DFT results

According to PBE, a sheet of ZrSn3S8 has an a of 3.685 Å, a b of 12.86 Å, a ⟨d_NN⟩ of 2.581 Å, a geometric thickness (center to center of the outermost atoms) of 3.008 Å, a shortest Zr–neighbor distance in the first coordination shell of 2.571 Å and a d_max from Zr to its first coordination shell of 2.624 Å.

At the vdW-DF-C09 level, SnSiO4 (space group Pmn21) (-0.5% biaxial strain in the (001) plane) shows a conduction-band effective mass of 0.29 m_e.

According to PBEsol, Ag2CuIn (space group P3m1) (+0.75% biaxial strain in the (0001) plane) has a V/N of 17.1 Å^3/atom.

At the SevenNet-l3i5 (machine-learned potential) level, hafnium molybdenum nitride (HfMo2N3) (space group P-6m2) shows a lowest optical-branch frequency at the BZ center (negative for an imaginary mode) of 47.13 cm^-1.

According to MACE-MPA-0 (machine-learned potential), WO3 (space group Pm-3m) (-1% uniaxial strain along [110]) has a lowest optical-branch frequency at the BZ center (negative for an imaginary mode) of -107.6 cm^-1.

At the PET-MAD-S 1.6 (machine-learned potential) level, CaCu2Si2 (space group I4/mmm) shows a V/N of 16.0 Å^3/atom. In experiments on it, the volume is 16.32 Å³/atom (diffraction).

At the PBE level, niobium cobalt indium sulfide (Nb2CoInS2) (space group Pm) (under biaxial strain of +3% in the (001) plane, other dimensions fixed) shows a ⟨d_NN⟩ of 2.384 Å, a shortest In–neighbor distance in the first coordination shell of 2.618 Å and a d_max from In to its first coordination shell of 2.950 Å.

According to rVV10, PbGeSe2 (space group P-6m2) (at the lattice parameters of CdGeSe2) has a N(E) within ~0.2 eV of E_F of 0.433 states/eV per atom.

According to optB88-vdW, molybdenum tin telluride (MoSnTe4) (space group P2/m) (remark: without LO-TO splitting) has an ω_max(Γ) of 184 cm^-1.

At the PBE level, a sheet of AgP2BiSe6 (remark: doubtful) shows an EA of 4.27 eV.

At the HSE06@PBE level, barium phosphide (Ba3P4) (space group Fdd2) shows a calculated band-gap energy of 1.07 eV.

According to r²SCAN, Cu2CoSiS4 (space group I-42m) (remark: not the ground state) has a magnetization M of 0.38 μB per atom.

At the HSE06 level, 2H-aluminium nitride (under an applied pressure of 5 GPa) shows a calculated minimum vertical band gap of 5.775 eV. When AlN (wurtzite, P63mc) at ambient pressure is measured, the band gap is 6.2 eV (298 K).

According to PBEsol, scandium aluminum carbide (ScAl3C3) (space group P63/mmc) ((0001)-plane biaxial strain: +1.5%) has a strain energy of 6.493 meV atom⁻¹ and an average in-plane normal stress (+ tensile, − compressive) of 6.401 GPa.

At the PBE+D3(BJ) level, β-GaS (space group P63/mmc) (-1% biaxial strain in the (0001) plane) shows a strain energy of 2.090 meV atom⁻¹ and an average in-plane normal stress (+ tensile, − compressive) of -1.397 GPa.

According to GW (G0W0 from PBE), diamond (carbon) has a calculated minimum vertical band gap of 7.387 eV. When C (Fd-3m) is measured, the smallest direct gap is 7.3 eV (ultraviolet reflectance with Kramers-Kronig analysis).

According to PBEsol, copper indium aluminum oxide (Cu2InAlO4) (space group P-3m1) has a calculated minimum vertical band gap of 1.291 eV.

According to GFN1-xTB (tight binding), an ultrathin sheet of Nb2Se3S (ε_biax = +1.5% in plane) has a N(E) within ~0.2 eV of E_F of 1.407 states/eV per atom, a strain energy of 3.059 meV atom⁻¹ and an avg. in-plane σ_2D (tension > 0) of 0.932 N/m.

According to LDA, AuAg9In2 intermetallic (space group Cmmm) has a calculated band-gap energy of 0.00 eV.

At the WC level, AlF3 (space group Pm-3m) (-2% biaxial strain in the (001) plane) (remark: doubtful) shows a harmonic mean of the directional hole effective masses of 2.259 m_e.

At the PBEsol level, alpha-cesium lead tribromide (under biaxial strain of +1.5% in the (001) plane, other dimensions fixed) shows a conduction-band effective mass of 0.19 m_e.

According to HSE06@PBE, an ultrathin sheet of BiGaSe2Te (remark: doubtful) has an EA of 5.15 eV.

According to r²SCAN, GaAl2Bi3 intermetallic (space group Imm2) has a crystal density of 6.456 g/cm³, a ⟨d_NN⟩ of 2.752 Å, an a of 4.509 Å, a b of 13.50 Å, a lattice constant c of 6.346 Å and an average distance from the Bi site to its 4 nearest neighbors of 2.755 Å.

At the PET-MAD-S 1.6 (machine-learned potential) level, GeSn4S2Te3 (space group I4mm) (remark: without LO-TO splitting) shows an ω_max(Γ) of 228 cm^-1.

According to vdW-DF-C09, cubic perovskite rubidium cadmium trichloride has a V/N of 27.9 Å^3/atom. Experimentally, RbCdCl3 (Pnma) has a volume of 26.90 Å³/atom (diffraction).

According to PBEsol, Na2Sb2TeSe3 (space group Pm) has a calculated band-gap energy of 0.61 eV.

At the rSCAN level, BeTeO4 (space group I-4) (remark: doubtful: it includes the strain energy of another functional's geometry) shows a formation enthalpy of -1.53 eV atom⁻¹.

At the LDA level, TiNiAl intermetallic (space group Amm2) shows a V/N of 13.2 Å^3/atom.

At the LDA level, Tl3AsSe3 (space group R3m) shows a calculated minimum vertical band gap of 0.661 eV. In the lab, it shows a band gap of 1.3 eV.

At the r²SCAN level, ZnCdSSe (space group Pm) (-1% uniaxial strain along [010]) shows a harmonic mean of the directional hole effective masses of 0.320 m_e, a strain energy of 0.557 meV atom⁻¹ and a uniaxial stress σ (positive in tension) of -0.673 GPa.

According to SevenNet-0+D3(BJ) (machine-learned potential), InAlAsSb (space group Pmm2) (+1.5% biaxial strain in the (100) plane) has a lowest optical-branch frequency at the BZ center (negative for an imaginary mode) of 68.19 cm^-1.

At the HSE06@PBE level, K2BiNbO6 (space group Fm-3m) (on the lattice of K2TaNbO6) shows a calculated band-gap energy of 2.98 eV.